crystal; symmetry; case; theory; result; lab value
FePt6Zn; P4/mmm; -; PBEsol+DMFT at 600 K with a fixed double counting, paramagnetic; "energy gap from paramagnetic DMFT 0.0 eV; maximum instantaneous local moment along a single axis (DMFT) 3.02 μB; long-lived local magnetic moment (DMFT) 2.87 μB"; -
tetragonal Nb5Ge3; -; -; PBEsol+DMFT at 600 K with a fixed double counting, paramagnetic; "energy gap from paramagnetic DMFT 0.0 eV; correlation-induced mass enhancement calculated with DMFT 1.10; DMFT electronic specific heat coefficient per formula unit 10.0 mJ/(mol K²); DMFT instantaneous local magnetic moment 1.727 μB; long-lived local magnetic moment (DMFT) 0.09 μB"; band gap = 0 eV (a metal, no gap)
Ni5Pt2; P4/mmm; double counting: fixed, bands: r2scan, kelvin: 600; r2SCAN+DMFT at 600 K with a fixed double counting, paramagnetic; "energy gap from paramagnetic DMFT 0.0 eV; largest long-lived local moment of the paramagnet along a single axis from dynamical mean-field theory 0.28 μB; maximum instantaneous local moment along a single axis (DMFT) 1.03 μB"; -
BaNi2As4; Fddd; -; PBEsol+DMFT at 600 K with a fixed double counting, paramagnetic; "energy gap from paramagnetic DMFT 0.0 eV; correlation-induced mass enhancement calculated with DMFT 1.24; DMFT electronic specific heat coefficient per formula unit 9.2 mJ/(mol K²); maximum instantaneous local moment along a single axis (DMFT) 0.98 μB; largest long-lived local moment of the paramagnet along a single axis from dynamical mean-field theory 0.09 μB"; -
Co3Se4; C2/m; double counting: fixed, bands: pbesol, kelvin: 600; PBEsol+DMFT at 600 K with a fixed double counting, paramagnetic; "energy gap from paramagnetic DMFT 0.0 eV; correlation-induced mass enhancement calculated with DMFT 1.89; DMFT electronic specific heat coefficient per formula unit 23.4 mJ/(mol K²); largest long-lived local moment of the paramagnet along a single axis from dynamical mean-field theory 0.85 μB; maximum instantaneous local moment along a single axis (DMFT) 1.59 μB"; -
MnFeIn2; P4/mmm; -; PBEsol+DMFT at 600 K with a fixed double counting, paramagnetic; "energy gap from paramagnetic DMFT 0.0 eV; maximum instantaneous local moment along a single axis (DMFT) 3.57 μB; largest long-lived local moment of the paramagnet along a single axis from dynamical mean-field theory 3.41 μB"; -
quaternary Heusler MnFeCoGe; -; -; PBEsol+DMFT at 600 K with a fixed double counting, paramagnetic; "energy gap from paramagnetic DMFT 0.0 eV; maximum instantaneous local moment along a single axis (DMFT) 3.39 μB; long-lived local magnetic moment (DMFT) 3.15 μB"; band gap = 0 eV (metallic, no gap)
Ti2Ni3Be; P63/mmc; -; PBEsol+DMFT at 600 K with a fixed double counting, paramagnetic; "energy gap from paramagnetic DMFT 0.0 eV; correlation-induced mass enhancement calculated with DMFT 1.29; DMFT electronic specific heat coefficient per formula unit 28.0 mJ/(mol K²); DMFT instantaneous local magnetic moment 1.672 μB; long-lived local magnetic moment (DMFT) 0.33 μB"; -
L21 Co2FeIn; -; -; r2SCAN+DMFT at 600 K with a fixed double counting, paramagnetic; "energy gap from paramagnetic DMFT 0.0 eV; maximum instantaneous local moment along a single axis (DMFT) 2.87 μB; largest long-lived local moment of the paramagnet along a single axis from dynamical mean-field theory 2.68 μB"; -
Ba2MnO4; Pnma; double counting: following, bands: pbesol, kelvin: 600; PBEsol+DMFT at 600 K, paramagnetic; "energy gap from paramagnetic DMFT 0.6 eV; largest long-lived local moment of the paramagnet along a single axis from dynamical mean-field theory 2.83 μB; maximum instantaneous local moment along a single axis (DMFT) 3.05 μB"; -
MgMn2; P6_3/mmc; double counting: fixed, bands: pbesol, kelvin: 600; PBEsol+DMFT at 600 K with a fixed double counting, paramagnetic; "energy gap from paramagnetic DMFT 0.0 eV; long-lived local magnetic moment (DMFT) 3.22 μB; maximum instantaneous local moment along a single axis (DMFT) 3.44 μB"; -
Mn3Ga2Al; Cmmm; -; PBEsol+DMFT at 600 K with a fixed double counting, paramagnetic; "energy gap from paramagnetic DMFT 0.0 eV; maximum instantaneous local moment along a single axis (DMFT) 3.19 μB; largest long-lived local moment of the paramagnet along a single axis from dynamical mean-field theory 2.90 μB"; -
TiTaAl6; P4/mmm; -; PBEsol+DMFT at 600 K with a fixed double counting, paramagnetic; "energy gap from paramagnetic DMFT 0.0 eV; correlation-induced mass enhancement calculated with DMFT 1.09; DMFT electronic specific heat coefficient per formula unit 5.2 mJ/(mol K²); maximum instantaneous local moment along a single axis (DMFT) 1.66 μB; largest long-lived local moment of the paramagnet along a single axis from dynamical mean-field theory 0.15 μB"; -
Ni6GaSi; P4/mmm; -; r2SCAN+DMFT at 600 K with a fixed double counting, paramagnetic; "energy gap from paramagnetic DMFT 0.0 eV; correlation-induced mass enhancement calculated with DMFT 1.50; DMFT electronic specific heat coefficient per formula unit 26.7 mJ/(mol K²); maximum instantaneous local moment along a single axis (DMFT) 1.00 μB; largest long-lived local moment of the paramagnet along a single axis from dynamical mean-field theory 0.10 μB"; -
YFe2Si2; I4/mmm; u: 6.5, double counting: fixed, bands: pbesol, kelvin: 600; PBEsol+DMFT at 600 K with U = 6.5 eV and a fixed double counting, paramagnetic; "energy gap from paramagnetic DMFT 0.0 eV; correlation-induced mass enhancement calculated with DMFT 1.42; DMFT electronic specific heat coefficient per formula unit 14.6 mJ/(mol K²); largest long-lived local moment of the paramagnet along a single axis from dynamical mean-field theory 0.37 μB; maximum instantaneous local moment along a single axis (DMFT) 1.71 μB"; -
MnFe2B4; Immm; -; PBEsol+DMFT at 600 K with a fixed double counting, paramagnetic; "energy gap from paramagnetic DMFT 0.0 eV; correlation-induced mass enhancement calculated with DMFT 3.45; DMFT electronic specific heat coefficient per formula unit 88.3 mJ/(mol K²); maximum instantaneous local moment along a single axis (DMFT) 2.25 μB; largest long-lived local moment of the paramagnet along a single axis from dynamical mean-field theory 1.29 μB"; -
Ti3IrN; Imma; -; PBEsol+DMFT at 600 K with a fixed double counting, paramagnetic; "energy gap from paramagnetic DMFT 0.0 eV; correlation-induced mass enhancement calculated with DMFT 1.14; DMFT electronic specific heat coefficient per formula unit 5.6 mJ/(mol K²); maximum instantaneous local moment along a single axis (DMFT) 1.55 μB; largest long-lived local moment of the paramagnet along a single axis from dynamical mean-field theory 0.10 μB"; -
Mn3Co4Ge6; Cmm2; -; r2SCAN+DMFT at 600 K with a fixed double counting, paramagnetic; "energy gap from paramagnetic DMFT 0.0 eV; maximum instantaneous local moment along a single axis (DMFT) 3.71 μB; largest long-lived local moment of the paramagnet along a single axis from dynamical mean-field theory 3.57 μB"; -
HfFeAl; Amm2; -; PBEsol+DMFT at 600 K with a fixed double counting, paramagnetic; "energy gap from paramagnetic DMFT 0.0 eV; correlation-induced mass enhancement calculated with DMFT 2.35; DMFT electronic specific heat coefficient per formula unit 32.3 mJ/(mol K²); maximum instantaneous local moment along a single axis (DMFT) 2.09 μB; largest long-lived local moment of the paramagnet along a single axis from dynamical mean-field theory 1.18 μB"; -
TaNiP; Pnma; -; r2SCAN+DMFT at 600 K with a fixed double counting, paramagnetic; "energy gap from paramagnetic DMFT 0.0 eV; correlation-induced mass enhancement calculated with DMFT 1.07; DMFT electronic specific heat coefficient per formula unit 0.7 mJ/(mol K²); maximum instantaneous local moment along a single axis (DMFT) 0.96 μB; largest long-lived local moment of the paramagnet along a single axis from dynamical mean-field theory 0.00 μB"; -
TiNb2C3; C2/c; double counting: fixed, bands: pbesol, kelvin: 600; PBEsol+DMFT at 600 K with a fixed double counting, paramagnetic; "energy gap from paramagnetic DMFT 0.0 eV; correlation-induced mass enhancement calculated with DMFT 1.07; DMFT electronic specific heat coefficient per formula unit 5.1 mJ/(mol K²); long-lived local magnetic moment (DMFT) 0.08 μB; DMFT instantaneous local magnetic moment 1.65 μB"; -
h-TiAl2; -; -; r2SCAN+DMFT at 600 K with a fixed double counting, paramagnetic; "energy gap from paramagnetic DMFT 0.0 eV; correlation-induced mass enhancement calculated with DMFT 1.15; DMFT electronic specific heat coefficient per formula unit 2.8 mJ/(mol K²); maximum instantaneous local moment along a single axis (DMFT) 1.63 μB; largest long-lived local moment of the paramagnet along a single axis from dynamical mean-field theory 0.05 μB"; -
YMn6Ge6; P6/mmm; -; r2SCAN+DMFT at 600 K with a fixed double counting, paramagnetic; "energy gap from paramagnetic DMFT 0.0 eV; maximum instantaneous local moment along a single axis (DMFT) 2.56 μB; largest long-lived local moment of the paramagnet along a single axis from dynamical mean-field theory 1.80 μB"; -
Cu2Cr3TiS8; R-3m; -; PBEsol+DMFT at 600 K with a fixed double counting, paramagnetic; "energy gap from paramagnetic DMFT 0.0 eV; maximum instantaneous local moment along a single axis (DMFT) 3.27 μB; long-lived local magnetic moment (DMFT) 3.02 μB"; -
Mn3Fe2Si3; P6_3/mcm; j: 0.95, double counting: fixed, kelvin: 600; r2SCAN+DMFT at 600 K with J = 0.95 eV and a fixed double counting, paramagnetic; "energy gap from paramagnetic DMFT 0.0 eV; largest long-lived local moment of the paramagnet along a single axis from dynamical mean-field theory 2.60 μB; maximum instantaneous local moment along a single axis (DMFT) 3.03 μB"; -
CoGeAs; P2_1/c; -; PBEsol+DMFT at 600 K with a fixed double counting, paramagnetic; "energy gap from paramagnetic DMFT 0.0 eV; correlation-induced mass enhancement calculated with DMFT 1.42; DMFT electronic specific heat coefficient per formula unit 5.3 mJ/(mol K²); DMFT instantaneous local magnetic moment 1.375 μB; long-lived local magnetic moment (DMFT) 0.19 μB"; -
D03 Fe3Ga; Fm-3m; -; PBEsol+DMFT at 600 K with a fixed double counting, paramagnetic; "energy gap from paramagnetic DMFT 0.0 eV; maximum instantaneous local moment along a single axis (DMFT) 2.63 μB; largest long-lived local moment of the paramagnet along a single axis from dynamical mean-field theory 2.35 μB"; -
Mn4Co3; R-3; -; PBEsol+DMFT at 600 K with a fixed double counting, paramagnetic; "energy gap from paramagnetic DMFT 0.0 eV; maximum instantaneous local moment along a single axis (DMFT) 3.49 μB; largest long-lived local moment of the paramagnet along a single axis from dynamical mean-field theory 3.27 μB"; -
Co4Ga3Ge; Im-3m; j: 0.0, double counting: fixed, bands: pbesol, kelvin: 600; PBEsol+DMFT at 600 K with J = 0 eV and a fixed double counting, paramagnetic; "energy gap from paramagnetic DMFT 0.0 eV; correlation-induced mass enhancement calculated with DMFT 1.46; DMFT electronic specific heat coefficient per formula unit 40.9 mJ/(mol K²); largest long-lived local moment of the paramagnet along a single axis from dynamical mean-field theory 0.18 μB; maximum instantaneous local moment along a single axis (DMFT) 1.26 μB"; -
awaruite (FeNi3); -; -; r2SCAN+DMFT at 600 K with a fixed double counting, paramagnetic; "energy gap from paramagnetic DMFT 0.0 eV; maximum instantaneous local moment along a single axis (DMFT) 2.75 μB; largest long-lived local moment of the paramagnet along a single axis from dynamical mean-field theory 2.51 μB"; -
TiCoSi; Pnma; -; r2SCAN+DMFT at 600 K with a fixed double counting, paramagnetic; "energy gap from paramagnetic DMFT 0.0 eV; correlation-induced mass enhancement calculated with DMFT 1.24; DMFT electronic specific heat coefficient per formula unit 7.6 mJ/(mol K²); maximum instantaneous local moment along a single axis (DMFT) 1.59 μB; largest long-lived local moment of the paramagnet along a single axis from dynamical mean-field theory 0.15 μB"; -
NiAs-type TiSb; -; double counting: fixed, bands: r2scan, kelvin: 600; r2SCAN+DMFT at 600 K with a fixed double counting, paramagnetic; "energy gap from paramagnetic DMFT 0.0 eV; correlation-induced mass enhancement calculated with DMFT 1.30"; -